[DFT (PBEsol)] rock-salt NaF, (001) in-plane biaxial strain of -1.6%: mean atomic volume = 12 Å³ per atom [lab value: unstrained NaF (Fm-3m): volume 12.49 Å³/atom (341 K, diffraction)]
[DFT (PBEsol)] LiAgF2 in #51: mean atomic volume = 13 Å³ per atom
[WC] Hg4SSeTe2 in #5 (remark: doubtful: it includes the strain energy of another functional's geometry): relative energy E_rel (reference: I-42m ordering) = -11.52 meV/atom
[TASK] H3PS4 in #8: hole effective mass m_h* harmonically averaged over directions = 1.652 m_e